Task: estimate the r2SCAN+rVV10 result for Mg2InB2 [R-3m].
Answer: V/N 14 Å3/atom

Task: estimate the r2SCAN meta-GGA result for SrC6F [P63/mmc].
Answer: V/N 11 Å3/atom

Q: What does r2SCAN meta-GGA give for AsSe2 [C2/m]?
A: The V/N is 25 Å3/atom.

Q: What does r2SCAN meta-GGA give for Ba15SrBi8Al8O48 [R3m]?
A: The V/N is 14 Å3/atom.

Task: estimate the r2SCAN meta-GGA result for Ag2MgSiTe4 [I-42m].
Answer: V/N 31 Å3/atom

Q: What does r2SCAN+rVV10 give for quartz-type boron phosphate [P3121]?
A: The V/N is 9 Å3/atom.
Measurements on BPO4 (P3121) find a volume of 9.48 Å³/atom (diffraction).

Task: estimate the r2SCAN meta-GGA result for Sr3CaAl2Ir2SbAsO6 [Pc].
Answer: V/N 15 Å3/atom

Task: estimate the r2SCAN+rVV10 result for MgBe4Se5 [Cmc21].
Answer: V/N 19 Å3/atom

Task: estimate the r2SCAN meta-GGA result for ordered In0.5Ga1.5O3 [Cm].
Answer: V/N 12 Å3/atom

Q: What does optB86b-vdW give for Ba7O6 [I4/mmm]?
A: The V/N is 23 Å3/atom.

Task: estimate the r2SCAN+rVV10 result for CsHfO2F [P4/mmm].
Answer: V/N 15 Å3/atom

Q: What does r2SCAN meta-GGA give for Mo7N6 [R-3m]?
A: The V/N is 10 Å3/atom.

Q: What does r2SCAN meta-GGA give for LiSc2Au [F-43m]?
A: The V/N is 18 Å3/atom.

Q: What does DFT (PBEsol) give for NiCu3Ga4Al4 [P-43m]?
A: The V/N is 15 Å3/atom.

Q: What does r2SCAN+rVV10 give for Ge3Te2Se [P3m1]?
A: The V/N is 26 Å3/atom.

Q: What does r2SCAN+rVV10 give for TlGeAs [P-3m1]?
A: The V/N is 25 Å3/atom.

Q: What does r2SCAN+rVV10 give for MgCdTeSe [R3m]?
A: The V/N is 30 Å3/atom.

Task: estimate the r2SCAN meta-GGA result for half-Heusler ScPtSb [F-43m].
Answer: V/N 21 Å3/atom

Task: estimate the r2SCAN meta-GGA result for Co4Be17Al3 [I-42m].
Answer: V/N 9 Å3/atom

Task: estimate the r2SCAN meta-GGA result for CuZn2Sb2O8 [C2/m].
Answer: V/N 12 Å3/atom

Task: estimate the HSEsol result for ordered Hg0.75Cd0.25O [P-43m].
Answer: V/N 17 Å3/atom

Q: What does r2SCAN meta-GGA give for TiSnF6 [Cc]?
A: The V/N is 15 Å3/atom.

Q: What does r2SCAN+rVV10 give for AgIn2MoS2 [P-6m2]?
A: The V/N is 21 Å3/atom.

Q: What does r2SCAN meta-GGA give for Hg3Tl4Pb [Im-3m]?
A: The V/N is 29 Å3/atom.